First-principles data

Experimentally, LiInSe2 (I-42d) has a = 5.807, c = 11.81 Å (powder). Experimentally, LiInSe2 (orthorhombic, Pna21) has a density of 4.47 g/cm³. Calculations on chalcopyrite lithium indium diselenide with r2SCAN meta-GGA yield a calculated density of 4.411 g cm⁻³, a ⟨d_NN⟩ of 2.566 Å, an a-axis length of 5.992 Å, a cell parameter along the c axis of 11.73 Å and a mean distance between the indium site and the 4 closest atoms of 2.599 Å. With HSE06 hybrid DFT, we obtain for TiSiO4 (space group I-4m2) a calculated density of 3.893 g cm⁻³, a ⟨d_NN⟩ of 1.791 Å, an a-axis length of 3.590 Å, a cell parameter along the c axis of 9.265 Å and a mean distance between the silicon site and the 6 closest atoms of 1.794 Å. Calculations on K1 Se2 Y1 (space group #164) with HSE06 hybrid DFT yield a calculated density of 4.024 g cm⁻³, a ⟨d_NN⟩ of 3.001 Å, an a-axis length of 4.160 Å, a cell parameter along the c axis of 7.872 Å and a mean distance between the potassium site and the 6 closest atoms of 3.355 Å. Calculations on Hf4Zr2TiCrN4 (space group Imm2) with r2SCAN meta-GGA yield a calculated density of 9.960 g cm⁻³, a ⟨d_NN⟩ of 2.147 Å, an a-axis length of 6.412 Å, a unit-cell parameter b of 7.509 Å, a cell parameter along the c axis of 7.287 Å and an avg. distance from Ti to its 3 NNs of 2.084 Å. With r2SCAN meta-GGA, we obtain for Ag1 Pd6 Pt2 (space group #71) a calculated density of 13.79 g cm⁻³, a ⟨d_NN⟩ of 2.764 Å, an a-axis length of 3.914 Å, a unit-cell parameter b of 8.324 Å, a cell parameter along the c axis of 8.398 Å and an avg. distance from Pt to its 12 NNs of 2.776 Å. With DFT (PBEsol), we obtain for CdZn2S3 (space group Imm2) a calculated density of 4.499 g cm⁻³, a ⟨d_NN⟩ of 2.350 Å, an a-axis length of 3.874 Å, a unit-cell parameter b of 11.68 Å, a cell parameter along the c axis of 5.534 Å and a mean distance between the cadmium site and the 4 closest atoms of 2.512 Å. Calculations on Ca1 Co1 H6 Li1 (space group #216) ((110) in-plane biaxial strain of -1%) with r2SCAN meta-GGA yield a calculated density of 2.449 g cm⁻³, a ⟨d_NN⟩ of 1.709 Å, a d_min(Ca–first shell) of 2.369 Å, a longest center-to-vertex distance in the Ca coordination polyhedron of 2.408 Å and a strain component in the direction normal to (110) of 0.748 %. With DFT (PBEsol), we obtain for S3 Se1 Sn6 Te2 (space group #12) a calculated density of 5.989 g cm⁻³, a ⟨d_NN⟩ of 2.917 Å, an a-axis length of 13.89 Å, a unit-cell parameter b of 4.223 Å, a cell parameter along the c axis of 11.92 Å and a conventional unit-cell parameter β of 115.0 °. With r2SCAN meta-GGA, we obtain for Bi1 In2 Sb1 (space group #122) a calculated density of 6.310 g cm⁻³, a ⟨d_NN⟩ of 2.866 Å, an a-axis length of 6.659 Å, a cell parameter along the c axis of 13.30 Å and a mean distance between the indium site and the 4 closest atoms of 2.883 Å. With HSE06 hybrid DFT, we obtain for Hg1 S4 Zn3 (space group #215) a calculated density of 5.107 g cm⁻³, a ⟨d_NN⟩ of 2.384 Å, an a-axis length of 5.547 Å and an avg. distance from Zn to its 4 NNs of 2.363 Å. With r2SCAN meta-GGA, we obtain for B1 Lu1 Ru3 (space group #221) a calculated density of 11.38 g cm⁻³, a ⟨d_NN⟩ of 2.246 Å, an a-axis length of 4.148 Å and a mean distance between the lutetium site and the 12 closest atoms of 2.933 Å. Calculations on Al1 As1 Ga3 P2 Sb1 (space group #25) with HSE06 hybrid DFT yield a calculated density of 4.469 g cm⁻³, a ⟨d_NN⟩ of 2.433 Å, an a-axis length of 4.019 Å, a unit-cell parameter b of 8.046 Å, a cell parameter along the c axis of 5.685 Å and an avg. distance from Ga to its 4 NNs of 2.475 Å.